First-principles data

Q: What does revTPSS give for Cs₅AuO₂Te (P4/mmm, No. 123) (-1.5% strain applied along the [001] axis)?
A: The energy at which optical absorption first reaches 10 per micrometre is 2.787 eV, the spectral reflectance at 589 nm is 13.92 %, the index of refraction at 589 nm is 2.189, the 589 nm extinction coefficient is 0.054, the index of refraction at 193 nm is 1.470 and the 193 nm extinction coefficient is 0.998.

Task: estimate the r2SCAN+D3(BJ) result for GeS (Imma, No. 74) (at a pressure of 1.5 GPa).
Answer: volume 24.5 Å³/atom
Experiment gives GeS (Pnma) at ambient pressure a volume of 20.48 Å³/atom (diffraction).

Q: What does r2SCAN give for FeNbF₆ (Fm3̄m, No. 225) (remark: doubtful: the run may have ended in a false, metastable or unconverged electronic or spin state)?
A: The density of states within about 0.2 eV of the Fermi energy is 0.603 states/eV per atom and the spin polarization near the Fermi level is -100 %.

Q: What does r2SCAN give for ScMo2AlIn3 (Cmmm) (Cmmm order with 25% unlike pairs)?
A: The volume is 19.1 Å³/atom.

Task: estimate the PBE0 result for GeSi₅ (C222, No. 21) (biaxially strained by +1.5% in the (001) plane).
Answer: calculated minimum vertical band gap 1.606 eV

Task: estimate the HSE06 result for NbNiNO (P4/nmm, No. 129) (remark: without LO-TO splitting).
Answer: highest Γ-point phonon frequency 739 1/cm

Q: What does r2SCAN+SOC give for TaIrGe (F4̄3m, No. 216)?
A: The volume is 17.8 Å³/atom.

Q: What does MACE-MPA-0 (machine-learned potential) give for Ag₇AuIn₂Sb (Cm, No. 8)?
A: The Voigt–Reuss–Hill shear modulus is 16.12 GPa, the Young's modulus (Voigt–Reuss–Hill average) is 45.01 GPa, the ν_VRH is 0.396, the polycrystalline P-wave velocity is 3.048 km/s, the polycrystalline transverse sound velocity is 1.265 km/s and the θD from elastic constants is 158.2 K.